At the PBE level, ScAl2BN4 (space group Pm) shows an orientationally averaged effective hole mass (harmonic average) of 2.422 m_e.
At the LDA level, CaAl2HfO6 (space group Imm2) (+2.4% uniaxial strain along [100], other dimensions held) shows an electron effective mass m* of 1.09 m_e.
At the LDA+SOC level, Li2S (space group P42/mnm) shows an electron effective mass m* of 0.47 m_e.
According to MACE-MPA-0 (machine-learned potential), orthorhombic PbZnSSe (space group Pmm2, #25) has an E$_{form}$ of -0.5 eV atom⁻¹.
At the revPBE level, hexagonal NaPt$_3$Al (space group P6/mmm, #191) (remark: doubtful) shows a density of states within about 0.2 eV of the Fermi energy of 0.325 states/eV per atom.
According to PBE, orthorhombic Ge$_2$SSe (space group Pmm2, #25) has a mass per unit volume of 4.769 g/cm^3, a mean nearest-neighbor separation of 2.582 Å, an a of 3.863 Å, a unit-cell edge length b of 5.590 Å, a length of lattice vector c of 4.133 Å and an average nearest-neighbor distance at the 6-coordinate Ge site of 2.832 Å.
According to PBE+D4, SrCu2O2 (space group I41/amd) (+1% biaxial strain in the (110) plane) has a computed E$_g$ (direct) of 1.666 eV. Experiment gives unstrained SrCu2O2 (tetragonal, I41/amd) an optical gap of 3.3 eV (direct, approximate).
According to PBE, orthorhombic ScTaGe$_4$ (space group F222, #22) has an a of 5.161 Å, a unit-cell edge length b of 8.830 Å, a length of lattice vector c of 9.046 Å, a mass per unit volume of 8.321 g/cm^3, a mean nearest-neighbor separation of 2.698 Å and a minimum distance from Sc to its nearest neighbors of 2.709 Å.
According to LDA, a sheet of ZnSn2O3 has an ionization potential (IP) of 4.9 eV.
At the PBE level, 3C-GaP shows an atomic volume of 21 A^3/atom. As measured, GaP (F-43m) has a volume of 20.24 Å³/atom (diffraction).
According to PBE, trigonal Cd$_4$SeTe$_3$ (space group P3m1, #156) ((0001) plane strained biaxially by +1%) has a strain energy of 1.148 meV per atom and an average in-plane stress (tensile positive) of 0.645 GPa.
According to optB88-vdW, tetragonal NaMn$_2$InSe$_4$ (space group I-42m, #121) has an orientationally averaged effective hole mass (harmonic average) of 1.614 m_e and a maximum local spin moment of 4.257 Bohr magnetons.
At the PBEsol level, Pt4Ni4Pd3Si5 (space group Pm) shows an atomic volume of 14 A^3/atom.
At the PBE level, tetragonal MoGeSi (space group I4mm, #107) shows a density of states within about 0.2 eV of the Fermi energy of 0.121 states/eV per atom.
According to PBEsol, rhombohedral Ti$_5$CN$_4$ (space group R-3m, #166) ((0001) plane strained biaxially by -1%) has an atomic volume of 9 A^3/atom.
According to r2SCAN, trigonal SnSiGe$_2$ (space group P3m1, #156) has a total density of states (TDOS) at E$_F$ of 0.029 states/eV per atom.
At the SCAN level, bcc Nb shows an atomic volume of 18 A^3/atom. As measured, Nb (Im-3m) has a volume of 18.07 Å³/atom (diffraction).
According to PBEsol, orthorhombic Fe$_2$CoNi$_3$B$_6$ (space group Amm2, #38) ((010) plane strained biaxially by -0.75%) has an a of 2.975 Å, a unit-cell edge length b of 8.627 Å, a length of lattice vector c of 7.208 Å, a mass per unit volume of 7.390 g/cm^3, a mean nearest-neighbor separation of 1.934 Å and a minimum distance from Co to its nearest neighbors of 2.068 Å.
According to GLLB-SC, monoclinic InGa$_3$Al$_2$N$_6$ (space group Cm, #8) has a computed E$_{gap}$ of 2.9 eV.
According to rev-vdW-DF2, orthorhombic SnGeS$_2$ (space group Pmc2$_1$, #26) has an electron effective mass m* of 0.32 m_e.
At the PBEsol level, tetragonal Hf$_2$Zr$_3$O$_{10}$ (space group I4/mmm, #139) ((001) plane strained biaxially by +2.4%) shows an electron effective mass m* of 0.79 m_e.
According to PBEsol, monoclinic WMo$_5$N$_6$ (space group C2/m, #12) has an a of 14.71 Å, a unit-cell edge length b of 2.831 Å, a length of lattice vector c of 5.665 Å, a mass per unit volume of 10.53 g/cm^3, a mean nearest-neighbor separation of 2.155 Å and a conventional unit-cell parameter β of 90.01 deg.
At the PBE level, α-ZnSO$_4$ shows a longest Zn bond length in the first coordination shell of 2.332 Å.
According to PBEsol, NiAs-type MgTe (space group P6$_3$/mmc, #194) has a static relative permittivity of 19. When MgTe (β, wurtzite, P63mc) is measured, the static permittivity is 6.1.